Calculated properties

formula & space group & system & measured & functional & result \\
\hline
Ca2TiReO6 & Fm-3m & - & - & DFT-PBE & density of states within about 0.2 eV of the Fermi level 0.390 states/eV per atom \\
W6PdZn & P4/mmm & -2.4% uniaxial strain along [110] & - & DFT-PBE & lattice constant a 3.955 Å; lattice constant c 7.971 Å; density 16.98 g/cm³; mean distance to the nearest neighbour 2.780 Å; shortest distance from Zn to its first shell of neighbours 2.780 Å; longest distance from Zn to its first shell of neighbours 2.813 Å \\
MgAlLuO₄ & #107 & - & - & SevenNet-l3i5 (machine-learned potential) & formation energy -2.44 eV per atom \\
AuAlI₄ & #166 & - & - & PBE+D3(BJ) & volume 31.0 Å³ per atom \\
Hf₈C₅ & #166 & - & - & DFT-PBE & density of states within about 0.4 eV of the Fermi level 0.402 states/eV per atom \\
fcc Ir & Fm-3m & - & shear modulus 214 GPa, Young's modulus 528 GPa, C11 600 GPa (fcc, single crystal, 298 K), C12 242 GPa (single crystal, 300 K) & DFT-PBE & density of states within about 0.2 eV of the Fermi level 0.952 states/eV per atom; mean Fermi velocity 7.673 10⁵ m/s; shear modulus (Hill average) 220.9 GPa; Young's modulus (Hill average) 547.8 GPa; elastic constant C11 585.0 GPa; elastic constant C12 233.5 GPa \\
TiGeO₄ & #65 & +1% biaxial strain in the (100) plane & - & DFT-PBE & lattice constant a 6.452 Å; lattice constant b 6.570 Å; lattice constant c 2.949 Å; density 4.901 g/cm³; mean distance to the nearest neighbour 1.941 Å; shortest distance from Ti to its first shell of neighbours 1.950 Å \\
iron(II) iodide & - & two-dimensional crystal, -2.4% biaxial strain in its plane & - & RPBE & theoretical band gap 0.00 eV \\